B4N3P (P-6m2); r2SCAN+D3(BJ) (remark: doubtful); formation energy: -0.36 eV/atom
Co₃Ir (#187), (0001)-plane biaxial strain: +2%; DFT (LDA); density of states within about 0.2 eV of the Fermi level: 1.396 states/eV per atom; mean Fermi velocity: 2.503 10⁵ m/s; spin polarisation near the Fermi level: 7.01 %; largest spin moment on one atom: 1.617 μB
SnGeSi6 (P-42m), at 3 GPa; SevenNet-0 (machine-learned potential); volume: 21.3 Å³/atom
scandium(III) nitride (#225), constrained to the InN lattice; DFT-PBEsol; mean distance to the nearest neighbour: 2.320 Å; mean distance from the Sc site to its 6 nearest neighbours: 2.320 Å
CaOsO2S (P4/mmm); SevenNet-0 (machine-learned potential); formation energy: -1.35 eV/atom
ordered PtGe₀.₅Si₀.₅ (#11); DFT-PBEsol; mean distance from the Pt site to its 10 nearest neighbours: 2.703 Å
HfO₈SiSnTi (#47); AM05; mean electron effective mass: 0.84 m_e
Au₂P₃ (#12), ε_[001] = +1.5%, uniaxial; DFT-r2SCAN; volume: 19.3 Å³/atom; vs experiment: unstrained Au2P3 (C2/m): volume 18.77 Å³/atom (diffraction)
FeMoPt₂ (#47); WC (remark: doubtful: it includes the strain energy of another functional's geometry); formation energy: -0.24 eV/atom
GePt₆Si₂ (#174), ε_[0001] = -2%, uniaxial; DFT-r2SCAN; mean transverse strain: 0.761 %
CdSiO3 (R32), on the lattice of ZnSiO3; DFT-r2SCAN; calculated smallest direct gap: 3.721 eV; vs experiment: unstrained CdSiO3 (P21/c): band gap 5.1 eV (powder, 10 K, synchrotron UV-VUV luminescence excitation edge)
stishovite (silicon(IV) oxide) (#136); rigid-ion Morse (force field); bulk modulus: 297 GPa; vs experiment: bulk modulus 313 GPa (rutile type, single crystal, single-crystal XRD compression)
BaHf₂O₆Pb (#123), -2.4% biaxial strain parallel to (001), zero out-of-plane strain; HSE06@PBE; calculated band gap: 4.67 eV
S₂Se₄Sn₃, isolated sheet, uniaxially strained in-plane by -2%, normal to a shortest lattice vector; DFT-r2SCAN; lattice constant a: 6.578 Å; lattice constant b: 11.11 Å; mean distance to the nearest neighbour: 2.626 Å; height between the outermost atoms: 3.201 Å; shortest distance from S to its first shell of neighbours: 2.567 Å; longest distance from S to its first shell of neighbours: 2.614 Å
zinc(II) chloride, isolated sheet; HSE06@PBE; ionization energy: 8.86 eV
AsBaIPb (#25); rev-vdW-DF2; volume: 51.1 Å³/atom
BiNa₂O₆Ta (#123), ε_[100] = -2%, uniaxial; DFT-PBE; lattice constant c: 8.184 Å; density: 6.600 g/cm³; mean distance to the nearest neighbour: 2.154 Å; shortest distance from Bi to its first shell of neighbours: 2.000 Å; longest distance from Bi to its first shell of neighbours: 2.129 Å; mean transverse strain: 0.166 %
Al₆InN₇ (#166); PET-OMat-S (machine-learned potential); formation energy: -0.99 eV/atom
C₅Ta₃Ti₂ (#12), ε = +1.5% along [010], all other strain components zero; MACE-MPA-0 (machine-learned potential); energy relative to the unstrained cell: 4.982 meV/atom; uniaxial stress, positive in tension: 9.625 GPa
AuCd (#187); DFT-r2SCAN; bulk modulus: 85 GPa
ordered Hf₀.₅Ti₀.₅O₂ (#26), (100)-plane biaxial strain: -1.5%; DFT-PBEsol (remark: without LO-TO splitting); highest zone-center phonon frequency: 972 cm-1
O₆SnSr₂Zr (#123); DFT-PBE; mean electron effective mass: 0.31 m_e
Co₃Pd (#166); AM05; density of states within about 0.2 eV of the Fermi level: 1.139 states/eV per atom; mean Fermi velocity: 2.910 10⁵ m/s; spin polarisation near the Fermi level: -70.63 %; largest spin moment on one atom: 1.874 μB
Ba₂O₆SnTi (#99); PBE0; calculated smallest direct gap: 5.437 eV